Simulation summary

HSEsol gives Hf6Nb2CrIn3 (Cmmm) a volume of 20 Å³ per atom. HSE06 hybrid DFT predicts that Y2CO (R-3m) (remark: doubtful) has a calculated band gap of 0.4 eV. HSE06 hybrid DFT gives Ga2Al5As5Sb2 (R3m) a calculated band gap of 0.9 eV. PET-OMat-S (machine-learned potential) gives NbSi3CGe3 (R3m) a formation energy of 0.2 eV per atom. r2SCAN meta-GGA predicts that Rh5Zn (P4/mmm) has a lowest optical phonon at the zone centre (negative if imaginary) of 88.73 cm⁻¹. DFT (PBEsol) gives Y3SbSe2 (Immm) (fixed Y3SbTe2 cell) a lowest optical phonon at the zone centre (negative if imaginary) of 61.80 cm⁻¹. PET-MAD-S 1.6 (machine-learned potential) gives Li2PbGeS3Se (Cm) a formation energy of -0.9 eV per atom. DFT (PBEsol) predicts that Hf4AlAsN2 (P-6m2) has an elastic constant C33 of 302.3 GPa, an elastic constant C44 of 143.4 GPa, a Poisson's ratio (Hill average) of 0.238, a longitudinal speed of sound in a polycrystal of 5.252 km/s, a transverse speed of sound in a polycrystal of 3.079 km/s and an elastic Debye temperature of 410.2 K. vdW-DF-C09 gives CdPb2Se3 (P-3m1) a volume of 27 Å³ per atom. DFT (PBEsol) gives Pb4Hg2Se2TeS3 (C2) a lowest optical phonon at the zone centre (negative if imaginary) of -45.39 cm⁻¹. r2SCAN meta-GGA gives Nb5Pt (Cmmm) an elastic Debye temperature of 328.5 K. HSE06 hybrid DFT predicts that AgPSe (Pnma) has a density of states within about 0.4 eV of the Fermi level of 0.061 states/eV per atom. r2SCAN meta-GGA predicts that magnesium oxide (MgO) (P4_2/mnm) has a density of 2.711 g/cm³, a mean distance to the nearest neighbour of 1.951 Å, a lattice constant a of 5.498 Å, a lattice constant c of 3.267 Å and a mean distance from the Mg site to its 4 nearest neighbours of 1.973 Å. When MgO (periclase, cubic, Fm-3m) is measured, the density is 3.6 g/cm³. SOGGA gives NiPtTe10 (C2/m) a formation energy of -0.1 eV per atom. r²SCAN+D3(BJ) predicts that monoclinic GaTe (C2/m) has a lattice constant a of 17.62 Å, a lattice constant b of 4.085 Å, a lattice constant c of 10.55 Å, a density of 5.372 g/cm³, a mean distance to the nearest neighbour of 2.539 Å and a β of the conventional cell of 105.4 °. Measurements on it find a = 17.404, b = 4.077, c = 10.456 Å (on the paper's own axes) and a density of 5.44 g/cm³ (monoclinic). r2SCAN meta-GGA gives AlSiP (P3m1) a lattice constant a of 3.859 Å, a lattice constant c of 9.521 Å, a density of 2.327 g/cm³ and a mean distance to the nearest neighbour of 2.335 Å. HSE06 hybrid DFT predicts that FePt2Ni (P4/mmm) has a density of states within about 0.2 eV of the Fermi level of 0.249 states/eV per atom, a spin polarisation near the Fermi level of -45.32 % and a largest spin moment on one atom of 3.740 μB. r2SCAN meta-GGA gives AgIn2NiBiSb (C2) (pressure: 4 GPa) a lattice constant a of 5.544 Å, a lattice constant b of 9.716 Å, a lattice constant c of 5.368 Å, a density of 9.616 g/cm³, a mean distance to the nearest neighbour of 2.823 Å and a shortest distance from In to its first shell of neighbours of 2.865 Å. HSE06 hybrid DFT gives distrontium germanide (Sr2Ge) (Fm-3m) (-0.5% axial strain in the [111] direction) a calculated band gap of 0.8 eV. r2SCAN meta-GGA predicts that ScSeO (Cmce) has a volume of 15 Å³ per atom. PET-OMat-S (machine-learned potential) predicts that tetragonal InTe (I4/mcm) has a volume of 34 Å³ per atom. Experiment gives InTe (Fm-3m) a volume of 29.22 Å³/atom (diffraction). DD-r²SCANH gives Cs4SiGeS6 (Cm) (pressure: 2 GPa) a calculated band gap of 4.9 eV. GFN1-xTB (tight binding) predicts that Al5P4As (I-4m2) (pressure: 4 GPa) has a volume of 20 Å³ per atom. r²SCAN+D3(BJ) gives Hf3Te2 (I4/mmm) (+4.5% strain along [100], no Poisson relaxation) a density of states within about 0.2 eV of the Fermi level of 0.462 states/eV per atom, an energy relative to the unstrained cell of 21.68 meV/atom and a uniaxial stress, positive in tension of 6.266 GPa.